Simulation summary

PBE predicts that Mn$_{3}$Cu$_{3}$Sn$_{2}$ (space group P$\bar{6}$m2) (SL with (m, n) = (1, 1)) has an electronic density of states near the Fermi level (within about 0.4 eV) of 0.782 states/eV per atom, a spin polarization near E$_{F}$ of -42.74 % and a max. atomic spin moment m$_{s}$ of 2.645 Bohr magnetons. PBEsol predicts that TiPtSe2Te2 (space group P3m1) (2 + 2 superlattice) has an atomic volume of 23.1 Å3/atom. PBEsol predicts that LaYAl$_{2}$O$_{6}$ (space group R$\bar{3}$) (SL with (m, n) = (2, 2)) (remark: doubtful) has a m$_{h}$* (harmonic average over directions) of 1.043 mₑ. PBEsol predicts that ε-TiH2 (space group I4/mmm) has a lattice parameter a of 3.177 angstrom, a length of lattice vector c of 4.135 angstrom, a density of 3.968 g/cm3, a mean distance to the closest neighbouring atom of 1.895 angstrom and an avg. distance from Ti to its 8 NNs of 1.895 angstrom. In experiments on it, a = 4.44 Å (ε, face-centred tetragonal, face-centred tetragonal cell, cathodically formed hydride layer) and the density is 3.9 g/cm³ (tetragonal). r2SCAN gives FeCoPtNi (space group R3m) a magnetic moment per atom of 1.49 Bohr magnetons per atom. Experimentally, FeCoPtNi (alloy, Fm-3m) has a saturation moment per atom of 1.452 μB (50 K, isothermal magnetization). PBE predicts that Ni$_{3}$SeS (space group P3) (SL with (m, n) = (3, 3)) (remark: doubtful: it includes the strain energy of another functional's geometry) has an E$_{form}$ of -0.27 eV atom⁻¹. vdW-DF-cx gives a sheet of MoS2 an electron affinity χ of 4.15 eV. PBEsol gives HfZrNb$_{2}$N$_{4}$ (space group Pmm2) (SL with (m, n) = (1, 1)) an electronic density of states near the Fermi level (within about 0.4 eV) of 0.371 states/eV per atom. PBE+D3(BJ) gives RbNaLi2Se4 (space group P-6m2) (1 + 1 superlattice) (remark: doubtful: it includes the strain energy of another functional's geometry) an E$_{form}$ of -0.73 eV atom⁻¹. MACE-MPA-0 (machine-learned potential) predicts that Sn$_{2}$Si$_{2}$CGe$_{3}$ (space group Pmm2) has a Hill-averaged shear modulus G$_{H}$ of 17.04 GPa, a polycrystalline Young's modulus (Hill) of 46.53 GPa, a Poisson's ratio (Voigt–Reuss–Hill average) of 0.365, a calculated Vickers hardness (empirical relation) of 2.574 GPa, a v$_{L}$ (polycrystal) of 3.991 km s⁻¹ and a v$_{t}$ (polycrystal) of 1.840 km s⁻¹. PET-OMat-S (machine-learned potential) predicts that lonsdaleite Ge has an atomic volume of 24.0 Å3/atom. As measured, Ge (Fd-3m) has a volume of 22.64 Å³/atom (298 K, diffraction). EAM (force field) predicts that AgPt (space group P3m1) (SL with (m, n) = (4, 4)) has an atomic volume of 15.9 Å3/atom. PBE gives Ca2SrMgSi2 (space group Pmc21) (1 + 1 superlattice) a density of 2.540 g/cm3, a mean distance to the closest neighbouring atom of 2.954 angstrom, a lattice parameter a of 4.717 angstrom, a b lattice parameter of 9.079 angstrom, a length of lattice vector c of 7.579 angstrom and an avg. distance from Mg to its 4 NNs of 2.866 angstrom. LDA predicts that Y$_{2}$ScInN$_{4}$ (space group R$\bar{3}$m) (SL with (m, n) = (1, 1)) has an atomic volume of 12.7 Å3/atom. PET-OMat-S (machine-learned potential) gives ZrSnSe4 (space group Cmmm) an atomic volume of 27.8 Å3/atom. LDA gives Pd2PbGe (space group Pmn21) an atomic volume of 17.8 Å3/atom. PBEsol predicts that RbCuS$_{2}$ (space group Cmcm) has an E$_{form}$ of -0.57 eV atom⁻¹. BLYP gives CuGaSeS (space group I212121) (3 + 3 superlattice) (remark: doubtful: it includes the strain energy of another functional's geometry) an E$_{form}$ of -0.54 eV atom⁻¹. PET-OMat-S (machine-learned potential) gives Fe$_{4}$PdPtNi$_{2}$ (space group P4/mmm) (SL with (m, n) = (2, 2)) an E$_{form}$ of -0.11 eV atom⁻¹. PBE predicts that LuZr (space group P-6m2) (1 + 1 superlattice) has an electronic density of states near the Fermi level (within about 0.4 eV) of 1.303 states/eV per atom. LDA gives a sheet of B2CTe (remark: doubtful: it includes the strain energy of another functional's geometry) an E$_{form}$ of 0.81 eV atom⁻¹. PBEsol gives La$_{2}$MnCoGe$_{2}$ (space group P$\bar{4}$m2) (remark: doubtful) an atomic volume of 20.1 Å3/atom. HSEsol predicts that a two-dimensional (2D) nanosheet of SnSSe has a calculated smallest direct gap of 2.101 eV. HSE03 gives TiSiO$_{4}$ (space group Cmmm) a calculated energy gap of 2.37 eV.